monoclinic AlAs3Ga3P (space group Cm), (010) biaxial strain, ε = +0.8% by PBEsol -> average electron effective mass 0.07 m_0
rhombohedral AlBi2FeO6 (space group R3), (0001) biaxial strain, ε = +1.5% by MACE-MPA-0 (machine-learned potential) -> cell volume per atom 13 Å³/atom
rhombohedral Ge3PbRu4 (space group R3) by PET-OMat-S (machine-learned potential) -> formation energy from the elements 0.0 eV atom⁻¹
tetragonal CGe3 (space group P-4m2), (110) biaxial strain, ε = +2.4% by PBEsol -> a 3.629 Å, unit cell dimension c 10.54 Å, mass per unit volume 5.505 g/cc, mean nearest-neighbor separation 2.211 Å, smallest first-neighbour distance of germanium 2.097 Å, first-shell Ge bond distance (max.) 2.403 Å
cubic AgAl3 (space group Pm-3m) by PBE -> lowest Γ-point phonon frequency excluding acoustic modes (imaginary reported as negative) 88.40 cm⁻¹
orthorhombic CCrNbSi (space group Pmm2) by LDA -> DOS within ~0.2 eV of EF 0.662 states/eV per atom, mean Fermi speed 2.407 10⁵ m/s
PbO, sheet by LDA -> mean nearest-neighbor separation 2.296 Å, geometric thickness (center to center of the outermost atoms) 2.403 Å, a 3.912 Å, average distance from the Pb site to its 4 nearest neighbors 2.296 Å
orthorhombic BaCaO6Zr2 (space group Pmm2) by HSE06@PBE -> calculated Eg 5.2 eV
cubic perovskite barium ruthenate by PBEsol -> a 3.981 Å, mass per unit volume 7.539 g/cc, mean nearest-neighbor separation 2.155 Å, smallest first-neighbour distance of ruthenium 1.990 Å, first-shell Ru bond distance (max.) 1.990 Å [expt.: a = 4.006 Å (powder X-ray diffraction)]
B20 manganese monosilicide by rev-vdW-DF2 -> DOS within ~0.2 eV of EF 0.693 states/eV per atom, spin polarization around the Fermi energy -39.60 %, highest spin magnetic moment among all atomic sites 0.966 μ_B [expt.: ordered moment 0.4 μB (cubic B20, for Mn, helimagnetic ordered state)]
InGaSe3 (space group R3c), on the lattice of InGaS3 by PBEsol (remark: doubtful) -> DOS within ~0.2 eV of EF 0.011 states/eV per atom
monoclinic Cl3In4N3 (space group Cm), (001) biaxial strain, ε∥ = +1%, ε⊥ = 0 by PBE -> E_strain 1.309 meV atom⁻¹, average in-plane stress (σxx + σyy)/2 (tensile > 0) 0.906 GPa